Calculated properties

formula  space group  system  theory  remark  result  measured
SnGeSi6  No. 6  [100], [001] shear strain component = +2.25%  r²SCAN  -  energy relative to the unstrained cell 1.599 meV/atom; shear stress 1.034 GPa  -
intermetallic Fe7Ga  No. 139  -  MACE-MPA-0 (machine-learned potential)  -  formation energy -0.05 eV/atom  -
L10 MnRh  P4/mmm  -  MACE-MPA-0 (machine-learned potential)  -  volume 14.2 Å³/atom  volume = 13.75 Å³/atom (diffraction)
CsSbCl6  No. 148  -  r²SCAN  doubtful  hole mass (harmonic mean over directions) 4.114 m_e  -
intermetallic ZrAuIn  No. 186  -  SevenNet-l3i5 (machine-learned potential)  -  formation energy -0.46 eV/atom  -
calcium zinc bismuth hydride CaZnBiH  No. 156  -  DFT-LDA  -  volume 19.3 Å³/atom  -
magnesium beryllium zinc selenide MgBe2Zn2Se5  No. 160  -  GGA-PBEsol  -  bulk modulus 65 GPa  -
Hf10PbSi  C2/m  -  HSE  -  density of states within about 0.4 eV of the Fermi level 0.614 states/eV per atom  -
Ac4SeS3Cl4  P-43m  -  GGA-PBEsol  -  mean electronic relative permittivity 4.949; long-wavelength refractive index (mean over directions) 2.225; birefringence (extraordinary less ordinary index) 0.000  -
Ba3In2O5Se  No. 123  -  evGW@r2SCAN  -  calculated smallest direct gap 2.266 eV  -
calcium zinc sulfide CaZn3S4  No. 38  -  r²SCAN  -  formation energy -1.19 eV/atom  -
intermetallic TiTaNb  No. 107  -  AM05  -  volume 17.2 Å³/atom  -
HfPb2GeO8  No. 44  -  LAK  doubtful: it includes the strain energy of another functional's geometry  formation energy -1.92 eV/atom  -
YZn3As3  P63/mmc  -  SevenNet-0 (machine-learned potential)  -  bulk modulus 62 GPa  -
CdHg5S2Se4  No. 1  -  optPBE-vdW  without LO-TO splitting  highest zone-center phonon 245 cm-1  -
AcAg2BS4  I222  -1.2% uniaxial strain along [100]  HSE  -  volume 20.1 Å³/atom  -